Simulation summary

PET-OMAD-S (machine-learned potential) predicts that tetragonal TlCu4Se3 (P4/mmm) (-1% uniaxial deformation along [001]) has a volume of 19 Å³/atom.

PBE+U predicts that Ca2Mn2CuO5 (Cmmm) has a formation energy of -2.2 eV/atom.

DFT (LDA) gives monoclinic ordered Sn0.125Ge0.125Si0.75 (Cm) (ordered, space group Cm, 50% unlike pairs) a formation energy of 0.1 eV/atom.

DFT-PBE gives Zr2CoGe4 (Cmcm) a net magnetic moment of 0.0 μB/atom.

PET-OMAD-S (machine-learned potential) gives triclinic Mg2CdZnTe4 (P1) a formation energy of -0.6 eV/atom.

DFT (LDA) gives a sheet of W2S3Se a mean electron effective mass of 0.29 m_e.

DFT (LDA) predicts that rhombohedral MnBi2Te4 (R-3m) (+3% uniaxial deformation along [11-20]) (remark: not the ground state) has a largest spin moment on one atom of 4.604 μB. Measurements on unstrained MnBi2Te4 (R-3m) find an ordered moment of 4.04 μB (for Mn, 10 K, neutron powder diffraction).

DFT-PBEsol predicts that NiAs-type MnSe (+0.5% uniaxial deformation along [1-100]) has a net magnetic moment of 0.0 μB/atom.